Computed values

orthorhombic SrCuO₂, (001)-oriented surface, t_film = 6.0 Å
functional: WC
remark: doubtful: it includes the strain energy of another functional's geometry
surface energy γ: 1.19 J m⁻²

ordered W₀.₃₇₅Mo₀.₆₂₅ (space group Pmmm, orthorhombic)
functional: RPBE
density of electronic states g(E) within roughly 0.4 eV on either side of the Fermi level: 0.583 states/eV per atom

ordered Ga₀.₅In₁.₅O₃ (space group R3, rhombohedral)
functional: SevenNet-l3i5 (machine-learned potential)
cell volume per atom: 12.4 Å³/atom

Ca₂AgGa (space group Amm2, orthorhombic), (010)-oriented surface, t_film = 6.1 Å
functional: PBE
remark: doubtful: it includes the strain energy of another functional's geometry
surface energy γ: 0.82 J m⁻²

Cd₇HgSe₆Te₂ (space group Amm2, orthorhombic), Cl substituting for Se (ClSe) (site 4 of 4), sublattice concentration 1/12
functional: PET-MAD-S 1.6 (machine-learned potential)
energy of substitution: -0.20 eV

LiC (space group Immm, orthorhombic)
functional: PBE0
calculated maximum bandgap in the neighbourhood of the Fermi energy: 5.497 eV
calculated gap between the highest occupied and lowest unoccupied levels: 5.497 eV

BaSrHf₂O₆ (space group Fm3̄m, cubic)
functional: PBE
me*: 0.49 m0

ordered AlP₀.₅As₀.₅ (space group R3m, rhombohedral), Pb substituting for Al (PbAl) (next to 3 As and 1 P), -1% (0001) biaxial strain ({111} of the parent cubic lattice), 1 out of 14 replaced
functional: PBE
remark: doubtful: the moment doesn't fit the electron count, so bands are partly filled on this k-mesh
total magnetic moment per cell: 0.546 μ_B
maximum local spin moment: 0.129 μ_B

CuAu-ordered In₀.₅Ga₀.₅Sb (space group P4̄m2, tetragonal)
functional: PET-OMAD-S (machine-learned potential)
cell volume per atom: 31.5 Å³/atom

NaLiBa₂Pd₂H₆ (space group P3̄m1, trigonal)
functional: PBEsol
me*: 0.45 m0

ordered Ga₀.₅Al₁.₅O₃ (space group Cm, monoclinic), N substituting for O (NO) (site 1 of 6), sublattice concentration 1/18
functional: r²SCAN+D3(BJ)
remark: doubtful: it includes the strain energy of another functional's geometry
energy of substitution: 5.04 eV

Hf₃ZrSn₂O₂ (space group C2, monoclinic)
functional: SCAN
density of electronic states g(E) within roughly 0.4 eV on either side of the Fermi level: 0.550 states/eV per atom

aluminium antimonide, neutral Sb vacancy (VSb) in a sheet, 36-atom supercell, Al-rich conditions
functional: WC
remark: doubtful: it includes the strain energy of another functional's geometry
formation energy: -0.35 eV

TiIrO₄, film with its surfaces parallel to the (100) planes, approximately 10 Å in thickness, {110}-oriented in the parent tetragonal frame, selenium in place of the outermost oxygen
functional: PBE
density of electronic states g(E) within roughly 0.2 eV on either side of the Fermi level: 0.604 states/eV per atom

PtIn2 (space group Fm-3m), Au substituting for Pt, 1 in 8
functional: SCAN
remark: doubtful: it includes the strain energy of another functional's geometry
energy of substitution: 0.68 eV

CoAgCu2 (space group P4/mmm), (110) surface, 5.7 Å film
functional: PBE
WF: 4.43 eV

Li₂TaNbO₆ (space group R3, rhombohedral), W substituting for Ta (WTa), sublattice concentration 1/4
functional: PBEsol
a: 5.142 Å
unit-cell parameter c: 13.76 Å
average distance from the dopant site to its 6 nearest neighbors: 1.941 Å
per-atom volume change ΔV/V0: -0.104 %

YAlN₂ (space group P3m1, trigonal), (112̄0)-oriented surface, t_film = 6.9 Å
functional: PBE
ionization potential (IP): 3.55 eV

Ga₄As₃Bi (space group Pmm2, orthorhombic)
functional: r2SCAN
density of electronic states g(E) within roughly 0.4 eV on either side of the Fermi level: 0.022 states/eV per atom

MgCu₂TiO₄ (space group C2/m, monoclinic)
functional: PBE
ΔEf: -1.98 eV/atom

ScFeO₃ (space group R32, rhombohedral)
functional: r2SCAN
remark: not the ground state
hole effective mass (harmonic mean over directions): 1.590 m0
maximum local spin moment: 4.104 μ_B
expt.: ScFeO3 (R3c): ordered moment = 3.71 μB (for Fe, 5 K, neutron powder diffraction)

BiSbSe₂Te (space group R3m, rhombohedral)
functional: PBE+D3(BJ)
a: 4.161 Å
unit-cell parameter c: 28.82 Å
ρ_calc: 7.105 g cm⁻³
average nearest-neighbor distance ⟨dNN⟩: 2.939 Å
average spacing between neighboring layers: 9.606 Å
expt.: a = 4.16, c = 29.41 Å (powder XRD of crushed crystals)

TaMnFe4 (space group P63mc), Hf substituting for Ta, 16.7% Hf
functional: PBEsol
density of electronic states g(E) within roughly 0.4 eV on either side of the Fermi level: 1.206 states/eV per atom
spin polarisation in the vicinity of the Fermi level: -6.37 %
total magnetic moment per cell: 47.18 μ_B
maximum local spin moment: 3.045 μ_B

alpha-quartz silicon(IV) oxide (space group P3₂21, trigonal), (0001)-oriented surface, t_film = 9.1 Å
functional: HSE06@PBE
calculated min. direct gap: 5.600 eV
expt.: bulk SiO2 (P42/mnm): optical gap = 8.75 eV (single crystal, 290 K, optical absorption threshold)